Simulation summary

ScGaO3 (space group R32, rhombohedral)
functional: GGA-PBEsol
shear modulus (VRH average): 83.96 GPa
Hill-averaged Young's modulus: 221.1 GPa
elastic stiffness c11: 338.5 GPa
elastic stiffness c12: 162.0 GPa
elastic stiffness c13: 131.8 GPa
elastic stiffness c33: 289.2 GPa

Ga3AlO6 (space group Cm), neutral Ga vacancy (site 3 of 3), 30-atom cell
functional: r2SCAN+D3(BJ)-ATM
computed largest spacing between adjacent energy levels near the Fermi level: 2.700 eV
computed HOMO-LUMO gap: 0.284 eV
experiment: Al0.5Ga1.5O3 (alloy, monoclinic beta, C2/m): band gap 5.15 eV (film, XPS energy loss onset)

HfNiSi (space group F-43m, cubic), (110)-oriented surface, d_slab = 8.1 Å
functional: GGA-PBEsol
remark: doubtful: the gap is so narrow that the bands may be crossed or inverted
computed band-gap energy: 0.11 eV

CdCl2 (space group R-3m, rhombohedral), 2D sheet, 1-layer-thick film
functional: r2SCAN+D3(BJ)
VBM depth below vacuum: 8.40 eV

MoP (space group P3m1, trigonal), neutral Mo-site vacancy (VMo), phosphorus-rich, 36 atoms/cell
functional: PET-OMat-S (machine-learned potential)
formation energy: 1.07 eV

YRe2 (space group P63/mmc), (10-10) surface, 14.1 Å film
functional: r²SCAN
remark: doubtful: it includes the strain energy of another functional's geometry
surface energy γ: 2.12 J/m^2

rhombohedral Sb2Te3
functional: PBE+D3(BJ)
a-axis lattice constant: 4.278 Å
lattice parameter c: 30.08 Å
experiment: a = 4.262, c = 30.45 Å (tetradymite structure)

ordered Sn0.5Si0.5O2 (space group P-421m, tetragonal), neutral Si-site vacancy (VSi), 24-atom simulation cell, with respect to the elemental phases
functional: SevenNet-l3i5 (machine-learned potential)
formation energy: 12.82 eV